Computed values

| compound | symmetry | system | theory | remark | average volume per atom [Å3/atom] | lab value |
|---|---|---|---|---|---|---|
| BaMgAl | I4/mmm | -1% uniaxial strain along [110] | r2SCAN meta-GGA | - | 31.9 | - |
| As1 Cs1 P2 Zn4 | P4/mmm, #123 | - | r2SCAN meta-GGA | - | 22.1 | - |
| In3GaTeSe3 | Pm | - | optB88-vdW | - | 28.2 | - |
| Hf1 Pt1 Si1 | P-62m, #189 | - | DFT (PBEsol) | - | 15.8 | Hf1 Pt1 Si1 (Pnma): volume = 15.91 Å³/atom (diffraction) |
| Cs1 Na2 Rb1 S2 | P4mm, #99 | - | WC | - | 28.5 | - |
| MoO2I2 | C2/c | at 4 GPa | vdW-DF-cx | - | 22.3 | - |
| Hg4Zn4Se3S5 | P1 | - | HSE06 hybrid DFT | - | 23.9 | - |
| ZrPtGa | P63/mmc | +1.5% uniaxial strain along [11-20] | SOGGA | - | 16.7 | - |
| Ca1 H1 In1 Si1 | P3m1, #156 | - | HSE06 hybrid DFT | - | 19.9 | - |
| Au1 Fe4 Zr1 | F-43m, #216 | (001) plane strained biaxially by -0.5% | DFT (PBEsol) | - | 13.2 | - |
| Au1 Ga1 Te2 | P1, #1 | (001) plane strained biaxially by +1% | PET-OMat-S+D3(BJ) (machine-learned potential) | - | 28.5 | - |
| Ga1 In1 S1 Se2 | Cc, #9 | - | SevenNet-l3i5 (machine-learned potential) | - | 31.9 | - |
| BaAg2Ge3 | P6/mmm | - | DFT-LDA | - | 21.2 | - |
| As1 Bi2 In4 P1 | P-42m, #111 | - | r2SCAN meta-GGA | - | 32.4 | - |
| monoclinic lutetium oxide | C2/m, #12 | - | DFT (PBEsol) | - | 12.7 | Lu2O3 (I213): volume = 14.02 Å³/atom (diffraction) |
| Ca1 F6 Ni1 | R-3, #148 | +4.5% uniaxial strain parallel to [1-100] | OFR2 | - | 12.6 | - |
| cobalt monosilicide (CoSi) | Pnma, #62 | - | MS1 | - | 11.3 | - |
| Cl6 Cu2 In1 Tl1 | R-3, #148 | - | r2SCAN meta-GGA | - | 27.7 | - |
| Hf1 Mo1 Ru1 Ta1 | P4mm, #99 | - | r2SCAN meta-GGA | - | 16.8 | - |
| BeCd3Te4 | P3m1 | - | PET-OMAD-S+D3(BJ) (machine-learned potential) | - | 30.0 | - |
| Sc2GaAlN4 | P4/mmm | -1.2% biaxial strain in the (001) plane | r2SCAN meta-GGA | - | 10.2 | - |
| Ba2CaS3 | P-3m1 | - | HISS | - | 29.3 | - |
| O7 Ta1 Y3 | Cmcm, #63 | - | MACE-MPA-0 (machine-learned potential) | - | 13.6 | O7 Ta1 Y3 (C2221): volume = 13.17 Å³/atom (diffraction) |
| As1 Co5 | Cmmm, #65 | - | r2SCAN meta-GGA | doubtful: it relaxed to a cell whose proportions differ from the given one's by over 8% | 11.5 | - |